Computed values

alpha-cristobalite SiO2 in P41212, Be substituting for Si, 1 in 8 | DFT-HSE06 | calculated largest energy gap near the Fermi level 4.627 eV | calculated energy gap between occupied and unoccupied states 1.697 eV | cell spin magnetic moment 2 μB | largest atomic spin magnetic moment 0.409 μB; vs experiment: undoped SiO2 (phase not stated): band gap = 9.0 eV (indirect)
triclinic B1 Ga4 In1 P6 in P1, No. 1 | DFT-r2SCAN | calculated largest energy gap near the Fermi level 0.836 eV | calculated energy gap between occupied and unoccupied states 0.836 eV
trigonal Cl6 Pb1 Rb1 Sb1 in P312, No. 149, H<sub>i</sub><sup>0</sup> center, 27-atom simulation cell | DFT-r2SCAN | calculated largest energy gap near the Fermi level 1.392 eV | calculated energy gap between occupied and unoccupied states 1.345 eV
cubic Ag3 Na1 S2 in Fd-3m, No. 227, V<sub>S</sub><sup>0</sup> center, 24-atom simulation cell | DSH | calculated largest energy gap near the Fermi level 1.457 eV | calculated energy gap between occupied and unoccupied states 1.457 eV
VAl4O7 in Cmcm, neutral V vacancy, 48-atom cell | DFT-r2SCAN (remark: doubtful) | calculated largest energy gap near the Fermi level 1.100 eV
monoclinic Cl1 N5 S5 in C2/c, No. 15, C<sub>N</sub> center (site 1 of 3), site fraction 1/20 | r2SCAN0 (remark: doubtful) | calculated largest energy gap near the Fermi level 1.929 eV
triclinic Bi1 Sb1 Se2 Te1 in P-1, No. 2 | HSE06+D3(BJ) | calculated largest energy gap near the Fermi level 0.839 eV | calculated energy gap between occupied and unoccupied states 0.839 eV; vs experiment: Bi1 Sb1 Se2 Te1 (phase not stated): band gap = 0.3 eV (single crystal, approximate, bulk gap of topological insulator)
tetragonal K1 Nb1 O3 in P4mm, No. 99 | DFT-HSE06 | calculated largest energy gap near the Fermi level 2.897 eV | calculated energy gap between occupied and unoccupied states 2.897 eV
tetragonal Cu1 In1 O3 S1 Sr2 in P4/nmm, No. 129, Ba<sub>Sr</sub> center (4-fold site), site fraction 1/8 | r2SCAN-L | calculated largest energy gap near the Fermi level 0.938 eV | calculated energy gap between occupied and unoccupied states 0.938 eV; vs experiment: undoped Cu1 In1 O3 S1 Sr2 (P4/nmm): band gap = 2.29 eV (powder, diffuse reflectance)
triclinic ordered Hg<sub>0.5</sub>Zn<sub>0.5</sub>C<sub>2</sub>N<sub>2</sub>S<sub>2</sub> in P1, No. 1 | GW (G0W0 from r2SCAN) | calculated largest energy gap near the Fermi level 4.557 eV | calculated energy gap between occupied and unoccupied states 4.557 eV
stannite Cu<sub>2</sub>CdSnS<sub>4</sub>, Ca<sub>Cu</sub> center, with 12.5% calcium | DFT (LDA) | calculated largest energy gap near the Fermi level 0.462 eV | calculated energy gap between occupied and unoccupied states 0.000 eV; vs experiment: undoped Cu2CdSnS4 (tetragonal, I-42m): band gap = 1.39 eV
orthorhombic LaGaO<sub>3</sub> in Pnma, No. 62, Ca<sub>La</sub> center, site fraction 1/8 | DFT-HSE06 | calculated largest energy gap near the Fermi level 5.171 eV | calculated energy gap between occupied and unoccupied states 0.000 eV | cell spin magnetic moment 1 μB | largest atomic spin magnetic moment 0.073 μB; vs experiment: undoped LaGaO3 (orthorhombic perovskite, Pnma): band gap = 4.4 eV
triclinic Ag3 Cl16 Cr3 Rb6 Se2 in P1, No. 1, middle dopant pair | HISS (remark: doubtful: the run may have ended in a false, metastable or unconverged electronic or spin state) | calculated largest energy gap near the Fermi level 1.379 eV | calculated energy gap between occupied and unoccupied states 1.379 eV | cell spin magnetic moment 9 μB
monoclinic ordered Sc<sub>0.5</sub>Al<sub>0.5</sub>N in C2/m, No. 12, P<sub>N</sub> center (site 1 of 4), site fraction 1/16 | DFT-HSE06 | calculated largest energy gap near the Fermi level 1.628 eV | calculated energy gap between occupied and unoccupied states 1.628 eV
baddeleyite-type TaNO, Lu<sub>Ta</sub> center, with 6.25% lutetium | DFT-PBEsol (remark: doubtful: the moment doesn't fit the electron count, so bands are partly filled on this k-mesh) | calculated largest energy gap near the Fermi level 1.758 eV | calculated energy gap between occupied and unoccupied states 0.000 eV; vs experiment: undoped TaNO (P21/c): band gap = 2.5 eV
SrV3O7 in Pmmn, Cl substituting for O (2-fold site), 1 in 28 | DFT-r2SCAN | calculated largest energy gap near the Fermi level 1.069 eV | calculated energy gap between occupied and unoccupied states 1.069 eV